Calculated properties

[r2SCAN meta-GGA] NaRhSe2 (space group P-3m1): theoretical band gap = 0.90 eV
[DFT (PBEsol)] MgCd2Hg3Te6 (space group P3m1): shear modulus (Hill average) = 13.23 GPa, Young's modulus (Hill average) = 35.78 GPa, elastic constant C11 = 62.85 GPa, elastic constant C12 = 32.29 GPa, elastic constant C13 = 27.41 GPa, elastic constant C33 = 64.30 GPa
[PET-OMAD-S (machine-learned potential)] ZnAl2SnN4 (space group I-4): shear modulus (Hill average) = 84.40 GPa, Young's modulus (Hill average) = 217.0 GPa, elastic constant C11 = 235.3 GPa, elastic constant C12 = 138.8 GPa, elastic constant C13 = 134.1 GPa, elastic constant C33 = 231.1 GPa
[optPBE-vdW] Cs2AlVTe4 (space group C2): volume = 41.8 Å³/atom
[HSE06 hybrid DFT] Ga2Al3P2Sb3 (space group R3m): formation energy = -0.35 eV/atom
[r²SCAN+SOC] Ag2Al3 (space group I4/mmm): density of states within about 0.2 eV of the Fermi level = 0.227 states/eV per atom
[Stillinger-Weber (force field)] CdHg3SeS2Te (space group Cm): shear modulus (Hill average) = 22.22 GPa, Young's modulus (Hill average) = 58.83 GPa, highest zone-centre vibration of the computed cell = 342.4 cm⁻¹, energy of mixing from CdHg3Se3Te and CdHg3S3Te in the R3m structure = 1.262 meV/atom, Poisson's ratio (Hill average) = 0.324, longitudinal speed of sound in a polycrystal = 3.405 km/s
[r2SCAN meta-GGA] K2HfBrI5 (space group I4mm): density = 4.292 g/cm³, mean distance to the nearest neighbour = 3.049 Å, lattice constant a = 8.244 Å, lattice constant c = 11.06 Å, mean distance from the K site to its 12 nearest neighbours = 4.053 Å
[SCAN0] Mg2GeO4 (space group Imma), P = 8 GPa: theoretical band gap = 6.18 eV [lab value: Mg2GeO4 (spinel, Fd-3m): optical gap 5.1 eV (film, spectroscopic ellipsometry)]
[PET-OMat-S (machine-learned potential)] Sr4GeTeI2 (space group P2/m): formation energy = -1.34 eV/atom
[DFT (PBEsol)] Na4LiI5 (space group Immm) (remark: doubtful: two programs disagree under PBEsol): lowest optical phonon at the zone centre (negative if imaginary) = -55.72 cm⁻¹
[PET-MAD-S 1.6 (machine-learned potential)] Pt2Cu2AsPS4 (space group Cm): formation energy = -0.52 eV/atom
[DFT (PBEsol)] Cs2CdHgSb2 (space group P-6m2): lowest optical phonon at the zone centre (negative if imaginary) = 27.91 cm⁻¹
[DFT (PBEsol)] AgCuAl2S4 (space group I-42m) (remark: doubtful): static dielectric constant = 8.6
[DFT-LDA] 2H-WSe2 (space group P63/mmc), P = 0.5 GPa: theoretical band gap = 0.79 eV [lab value: WSe2 (2H, P63/mmc) at ambient pressure: band gap 1.2 eV]
[evGW@r²SCAN] H2HgNCl (space group Pmma), +1% uniaxial strain along [010], other dimensions held: theoretical band gap = 5.46 eV
[DFT (PBEsol)] NH4At (space group Imm2): volume = 16.9 Å³/atom
[HSE06 hybrid DFT] BaAg2O2 (space group I41/amd) (remark: without LO-TO splitting): highest zone-center phonon = 518 cm-1
[DFT-LDA] CsTlO2 (space group R-3m), -1.5% biaxial strain in the (0001) plane: theoretical band gap = 1.33 eV
[DFT (PBEsol)] Ta2Ni3Ir (space group R-3m): shear modulus (Hill average) = 125.4 GPa, Young's modulus (Hill average) = 325.8 GPa, elastic constant C11 = 456.3 GPa, elastic constant C12 = 181.1 GPa, elastic constant C13 = 192.3 GPa, elastic constant C33 = 396.4 GPa
[r²SCAN+D3(BJ)] CsRbYInO4 (space group P2/m) (remark: without LO-TO splitting): highest zone-center phonon = 492 cm-1
[DFT (PBEsol)] TiNbMoZn (space group P4mm), under uniaxial strain of -1% in the [001] direction: volume = 15.5 Å³/atom
[r2SCAN meta-GGA] In4As3Sb (space group Amm2): volume = 30.2 Å³/atom
[DFT (PBEsol)] Mo5CuAl2 (space group P-4m2): lowest optical phonon at the zone centre (negative if imaginary) = 94.65 cm⁻¹, resistivity from phonons at 300 K (in the basal plane) = 112.6 μΩ cm, resistivity from phonons at 300 K (along c) = 110.2 μΩ cm, electron-phonon coupling constant λ = 0.905, electrons' mean free path at 300 K = 1.584 nm